First-principles data

Compound & Symmetry & System & Method & Remark & Result & measured \\
\hline
Ti3PtAl4 & Pm & - & PET-OMAD-S (machine-learned potential) & - & mean atomic volume 15.3 Å³ per atom & - \\
CoF₂ (cobaltous fluoride) & P4₂/mnm & ε_biax = -3.6% in the (001) plane & PBEsol+U & - & net magnetic moment μ 0.00 μB per atom & - \\
PbZrO3 & P4mm & - & LDA & doubtful: it includes the strain energy of another functional's geometry & total energy with respect to the Pm-3m structure -27.46 meV atom⁻¹ & - \\
FeW & Cmmm & +2% [001] uniaxial strain, lateral dimensions fixed & PBEsol & - & average distance from each atom to its closest neighbor 2.604 Å; smallest first-neighbour distance of iron 2.604 Å; longest Fe bond length in the first coordination shell 3.131 Å & - \\
GaInN₂ & P3m1 & - & PBE & - & mean atomic volume 14.0 Å³ per atom & - \\
Cu3TaAs2I2 & Cmm2 & at 1.5 GPa & PBEsol & - & lowest zone-center optical phonon frequency (negative if imaginary) 53.06 1/cm & - \\
TiZrN₂ & P3m1 & ε_biax = +1% in the (0001) plane & LDA & - & unit cell dimension a 3.117 Å; unit cell dimension c 14.96 Å; ρ_calc 6.613 g/cm3; average distance from each atom to its closest neighbor 2.173 Å; smallest first-neighbour distance of zirconium 2.235 Å; longest Zr bond length in the first coordination shell 2.248 Å & - \\
Ca5CdO6 & Cm & - & PBE & - & computed min. direct gap 2.527 eV & - \\
CuTe & P63mc & - & PBEsol & doubtful & unit cell dimension c 20.85 Å & - \\
Ti₂CGe MAX phase & - & under uniaxial strain of -0.75% in the [0001] direction & LAK & - & computed E_g 0.00 eV & unstrained Ti2CGe (P63/mmc): band gap 0 eV (a metal, no gap) \\
Si₂N₂O (disilicon dinitride oxide) & Imm2 & - & PBEsol & - & heat of formation -1.74 eV atom⁻¹ & Si2N2O (sinoite, Cmc21): formation enthalpy -925 kJ/mol (298.15 K) \\
β-AuTi₃ & - & ε_biax = +2% in the (001) plane & r²SCAN & - & D(E) averaged from about 0.2 eV below to about 0.2 eV above E_F 0.945 states/eV per atom; energy relative to the unstrained structure 10.87 meV atom⁻¹; mean in-plane stress σ_∥ (positive = tensile) 5.392 GPa & - \\
Hf2PtNiSi4 & Pm & - & LDA & - & mean atomic volume 15.3 Å³ per atom & - \\
C₃Si₂ & R3m & ε_biax = +1.5% in the (0001) plane, all other strains zero & PBEsol & - & m_e* 0.41 m₀ & - \\
Co₄NbTa & P-6m2 & - & PBE & - & mean atomic volume 12.7 Å³ per atom & - \\
AlAg₂Li & P4/mmm & ε_biax = +0.5% in the (001) plane & MACE-MPA-0 (machine-learned potential) & without LO-TO splitting & ω_max(Γ) 330 1/cm & - \\
Ti3NbC4 & P-43m & - & PET-OMat-S (machine-learned potential) & - & lowest zone-center optical phonon frequency (negative if imaginary) 192.1 1/cm & - \\
Ag2LiScCl6 & Fm-3m & - & r²SCAN & - & unit cell dimension a 9.719 Å; ρ_calc 3.475 g/cm3; average distance from each atom to its closest neighbor 2.622 Å; smallest first-neighbour distance of scandium 2.446 Å; longest Sc bond length in the first coordination shell 2.446 Å & - \\
CuNaO & I4/mmm & ε_biax = +2% in the (001) plane & PBEsol & - & m_h* (harmonic average over directions) 3.709 m₀; energy relative to the unstrained structure 4.054 meV atom⁻¹; mean in-plane stress σ_∥ (positive = tensile) 2.237 GPa & - \\
CSi11 & P3m1 & - & MACE-MPA-0 (machine-learned potential) & - & elastic stiffness constant C44 41.56 GPa & - \\
TaZrSi₂ & Pmmm & - & PBE & - & D(E) averaged from about 0.2 eV below to about 0.2 eV above E_F 0.526 states/eV per atom; average electron speed at the Fermi level 5.706 10⁵ m/s & - \\
4H-carborundum & - & initial space group P63mc, form 1 & PBE+D3(BJ) & - & static dielectric constant ε_0 10.5 & static permittivity 9.7 (4H, 300 K) \\
alpha-germanium(II) telluride & R3m & under uniaxial strain of +0.5% in the [11-20] direction & SCAN & - & mean atomic volume 26.5 Å³ per atom & unstrained GeTe (Fm-3m): volume 27.27 Å³/atom (diffraction) \\
Sr2TaSnO6 & P4/mmm & - & r2SCAN+rVV10 & - & computed E_g 0.00 eV & - \\
GeSi2N4 & Pm & -2.4% biaxial strain in the (100) plane, other dimensions held & PBE+D3(BJ) & - & computed min. direct gap 3.954 eV & - \\
PdNi3 & R-3m & - & LDA & - & net magnetic moment μ 0.58 μB per atom & Ni0.75Pd0.25 (alloy, Fm-3m): saturation moment per atom 0.59 μB \\
Sr2TiRuO6 & P4/mmm & at 4 GPa & PBE & - & mean atomic volume 12.0 Å³ per atom & - \\
LaRe3Si2 & P6/mmm & - & PET-OMAD-S (machine-learned potential) & - & mean atomic volume 16.9 Å³ per atom & - \\
TiZrS₂Se₂ & P3m1 & - & LDA & - & mean atomic volume 20.7 Å³ per atom & - \\
ReO3-type tungstia & - & ε_biax = +2% in the (001) plane, all other strains zero & GW (G0W0@PBE) & - & computed min. direct gap 1.747 eV & unstrained WO3 (P21/c): smallest direct gap 3.5 eV (direct optical gap, photoelectrochemical) \\
In₂ScYN₄ & R-3m & - & r²SCAN & - & m_h* (harmonic average over directions) 0.626 m₀ & - \\
Ga₂BP₃ & Imm2 & ε_biax = +3% in the (001) plane & PBEsol & doubtful & average ε_∞ 11.12; n_∞ (orientational average) 3.334 & - \\